DFT results

Task: estimate the r2SCAN0 result for ordered Cd0.4Zn0.6Te (space group No. 119).
Answer: theoretical VBM–CBM gap 2.75 eV
Measurements on Cd0.4Zn0.6Te (alloy, zincblende, F-43m) find an optical gap of 1.7 eV (film, direct, thermally evaporated, annealed at 400 C in Ar, UV-VIS-NIR spectroscopy).

Task: estimate the optB88-vdW result for InGa2AlSb4 (indium gallium aluminum antimonide) (space group No. 111) (+2% equibiaxial strain in (001)).
Answer: V/N 32.6 Å³ per atom

Task: estimate the DFT-r2SCAN result for NiAl (nickel monoaluminide) (space group No. 198).
Answer: V/N 12.0 Å³ per atom
In the lab, NiAl (Pm-3m) shows a volume of 11.96 Å³/atom (diffraction).

Task: estimate the DFT-r2SCAN result for SrAgRhH6 (strontium silver rhodium hydride) (space group No. 216).
Answer: static relative permittivity 14.3

Task: estimate the DFT-r2SCAN result for Ge5 Si1 (space group No. 119).
Answer: V/N 22.3 Å³ per atom

Task: estimate the DFT-r2SCAN result for Cs2H2FCl3 (space group Fmm2) (-1.2% uniaxial strain along [100]) (remark: without LO-TO splitting).
Answer: maximum zone-center phonon frequency (no LO-TO splitting) 2830 cm-1

Task: estimate the DFT-PBEsol result for Mg2LaAs2 (magnesium lanthanum arsenide) (space group No. 164).
Answer: density of states N(E) averaged over approximately EF ± 0.2 eV 0.382 states/eV per atom, Voigt–Reuss–Hill shear modulus 38.77 GPa, polycrystalline Young's modulus (Hill) 97.22 GPa, C11 111.5 GPa, C12 41.77 GPa and C13 45.02 GPa

Task: estimate the DFT-r2SCAN result for La4SnSe3 (lanthanum tin selenide) (space group No. 139) (uniaxial strain ∥ [100]: -0.8%).
Answer: density of states N(E) averaged over approximately EF ± 0.2 eV 0.435 states/eV per atom, energy relative to the unstrained structure 0.927 meV/atom and uniaxial stress (tension positive) -1.253 GPa

Q: What does DFT-PBEsol give for ScMnFe2Co2 intermetallic (space group No. 44)?
A: The B0 is 144 GPa.

Q: What does DFT-PBEsol give for RbAg2RhF6 (space group R-3)?
A: The softest optical mode frequency at q = 0 (negative if unstable) is 57.76 cm-1, the orientationally averaged electronic relative permittivity εr,∞ is 3.187, the mean long-wavelength refractive index is 1.785 and the birefringence (ne − no) is -0.020.

Q: What does r2SCAN+D3(BJ) give for AlGaTe3 (space group Cmc21) (remark: without LO-TO splitting)?
A: The maximum zone-center phonon frequency (no LO-TO splitting) is 287 cm-1.

Q: What does PET-OMAD-S (machine-learned potential) give for Hf2PdCu intermetallic (space group No. 123) (remark: without LO-TO splitting)?
A: The maximum zone-center phonon frequency (no LO-TO splitting) is 149 cm-1.

Q: What does DFT (LDA) give for Fe2 Ir1 Ru1 Sn4 Sr2 (space group No. 21)?
A: The net magnetization is 0.32 μB/atom.

Q: What does DFT-PBEsol give for Cu7In intermetallic (space group No. 225)?
A: The V/N is 12.5 Å³ per atom.

Q: What does DFT-r2SCAN give for PbCr2O6 (lead chromium oxide) (space group No. 162)?
A: The softest optical mode frequency at q = 0 (negative if unstable) is -219.3 cm-1.

Q: What does PET-OMAD-S (machine-learned potential) give for In2Al3GaP6 (space group P1)?
A: The B0 is 76 GPa.

Q: What does SevenNet-l3i5 (machine-learned potential) give for L12 FePd3 (space group Pm-3m) (+1.5% biaxial strain in the (110) plane)?
A: The energy relative to the unstrained structure is 6.220 meV/atom and the average in-plane stress (tensile positive) is 4.488 GPa.

Task: estimate the DFT-PBEsol result for Al1 Ga4 N4 P1 (space group No. 160).
Answer: ΔHf -0.51 eV per atom

Task: estimate the DFT-r2SCAN result for F6 In1 P1 V1 (space group No. 143) (remark: without LO-TO splitting).
Answer: maximum zone-center phonon frequency (no LO-TO splitting) 752 cm-1

Task: estimate the DD-RSH-CAM result for Al6 As1 P5 (space group No. 21).
Answer: theoretical VBM–CBM gap 2.24 eV

Task: estimate the PBE0-1/3 result for C40 chromium disilicide.
Answer: theoretical VBM–CBM gap 2.76 eV
Experiment gives it a band gap of 0.4 eV (hexagonal C40, quoted from earlier experiments).

Task: estimate the DFT-HSE06 result for Y4In2O9 (space group Cm).
Answer: theoretical VBM–CBM gap 3.75 eV

Q: What does DFT-r2SCAN give for As2 Cd2 Ge2 P1 Sb1 (space group No. 5)?
A: The theoretical density is 5.379 g/cm3, the mean nearest-neighbour distance is 2.463 Å, the cell parameter a is 12.77 Å, the unit-cell parameter b is 6.030 Å, the c-axis length is 6.048 Å and the conventional-cell β is 116.9 degrees.

Q: What does MACE-MPA-0 (machine-learned potential) give for Ge1 S8 V3 (space group No. 71)?
A: The highest zone-center phonon frequency of the computed cell is 365.6 cm-1.

Q: What does MS0 give for As1 Cl1 Mg2 (space group No. 123)?
A: The ΔHf is -0.97 eV per atom.

Task: estimate the DFT-r2SCAN result for SrMg2InSn (space group Fmm2).
Answer: density of states N(E) averaged over approximately EF ± 0.4 eV 0.254 states/eV per atom

Q: What does DFT-PBEsol give for As2 B3 In1 Sb2 (space group No. 160)?
A: The ΔHf is 0.30 eV per atom.

Q: What does DFT-PBEsol give for Mo3Rh2Cu3 (space group P-4m2) (remark: without LO-TO splitting)?
A: The maximum zone-center phonon frequency (no LO-TO splitting) is 235 cm-1.

Q: What does RPA@r2SCAN give for ordered Mg0.75Zn0.25O (space group No. 139)?
A: The ΔHf is -2.71 eV per atom.

Task: estimate the DFT (LDA) result for CoCuSn8 intermetallic (space group No. 21) (at the lattice parameters of CuPtSn8).
Answer: density of states N(E) averaged over approximately EF ± 0.2 eV 0.390 states/eV per atom

Task: estimate the MACE-MPA-0 (machine-learned potential) result for Mg2Cd3S4Se (space group R3m) (+1.5% biaxial strain in the (10-10) plane).
Answer: energy relative to the unstrained structure 2.520 meV/atom and average in-plane stress (tensile positive) 1.049 GPa

Task: estimate the DFT-r2SCAN result for ScZrN2 (scandium zirconium nitride) (space group No. 12).
Answer: cell parameter a 4.544 Å, unit-cell parameter b 4.550 Å, c-axis length 4.527 Å, theoretical density 5.828 g/cm3, mean nearest-neighbour distance 2.263 Å and mean separation ⟨d⟩ between scandium and its 6 closest neighbors 2.270 Å